When tetragonal Au1 Ru1 Ti4 (No. 123) (+1.2% [001] uniaxial strain) is calculated with r2SCAN, the volume per atom is 16 Å³/atom. We ran PBEsol on monoclinic Br4 Cs2 F2 Sn1 (No. 12) and found that its volume per atom is 33 Å³/atom. When double perovskite Ba2GdSbO6 is calculated with PBEsol, the volume per atom is 15 Å³/atom. When perovskite KNiF3 (Pm-3m) is calculated with SevenNet-0 (machine-learned potential), the volume per atom is 14 Å³/atom. We ran PBEsol on Fe4PtCo3 (C2/m) and found that its volume per atom is 11 Å³/atom. We ran PET-MAD-S 1.6 (machine-learned potential) on orthorhombic As1 Sb1 Si1 Zn1 (No. 24) and found that its volume per atom is 24 Å³/atom. We ran PBEsol on orthorhombic S3 Sn4 Te1 (No. 38) (ε_biax = +1.6% in the (100) plane) and found that its volume per atom is 26 Å³/atom. We ran MACE-MPA-0 (machine-learned potential) on rhombohedral Fe1 O3 Ti1 (No. 167) (remark: not the ground state; doubtful: it relaxed to a cell whose proportions differ from the given one's by over 8%) and found that its volume per atom is 11 Å³/atom. In experiments on Fe1 O3 Ti1 (R-3), the volume is 10.53 Å³/atom (diffraction). When cubic Ge1 O5 Pb3 (No. 215) is calculated with AM05, the volume per atom is 17 Å³/atom. In experiments on Ge1 O5 Pb3 (P21), the volume is 16.69 Å³/atom (diffraction). We ran PET-OMat-S+D3(BJ) (machine-learned potential) on monoclinic sodium octafluorotantalate (Na3TaF8) (No. 15) (ε_biax = -2% in the (100) plane) and found that its volume per atom is 12 Å³/atom. Experiment gives unstrained Na3TaF8 (C2/c) a volume of 12.28 Å³/atom (153 K, diffraction). We ran SG4 on V2Cu (Fmmm) (+0.8% biaxial strain in the (001) plane) and found that its volume per atom is 13 Å³/atom. We ran MACE-MPA-0 (machine-learned potential) on tetragonal Al1 Sn1 Ta4 (No. 97) and found that its volume per atom is 19 Å³/atom. When rhombohedral Bi1 Sn1 Te3 (No. 148) is calculated with rev-vdW-DF2, the volume per atom is 35 Å³/atom. When Rb2MgCl2Br2 (I4/mmm) is calculated with LDA, the volume per atom is 29 Å³/atom. We ran PET-OMat-S (machine-learned potential) on Hf3TiTa4Si4 (Amm2) and found that its volume per atom is 18 Å³/atom. We ran MS0 on monoclinic Al2 B1 N4 Sc1 (No. 10) and found that its volume per atom is 9 Å³/atom. We ran SCAN on K2CrCl2Br2 (I4/mmm) and found that its volume per atom is 28 Å³/atom. When trigonal Co1 Ni2 Si3 Ti3 (No. 156) is calculated with MACE-MPA-0 (machine-learned potential), the volume per atom is 15 Å³/atom. When Ni3Fe4 (I4/mmm) is calculated with MEAM (force field), the volume per atom is 12 Å³/atom. We ran r2SCAN on orthorhombic La2 Os1 Rh1 Si4 (No. 38) (-1% [100] uniaxial strain) and found that its volume per atom is 19 Å³/atom. When monoclinic Ag3 P1 S2 Te2 (No. 7) is calculated with PBEsol, the volume per atom is 25 Å³/atom. We ran HSE12s+SOC on trigonal Au3 Co1 Ta4 (No. 164) and found that its volume per atom is 19 Å³/atom. We ran MACE-MPA-0 (machine-learned potential) on TiRh2Al5 (P2/m) and found that its volume per atom is 15 Å³/atom. We ran rVV10 on rhombohedral Sb2 Se2 Te1 (No. 166) (-1% [11-20] uniaxial strain) and found that its volume per atom is 30 Å³/atom. In experiments on unstrained Sb2 Se2 Te1 (R3m), the volume is 28.79 Å³/atom (diffraction).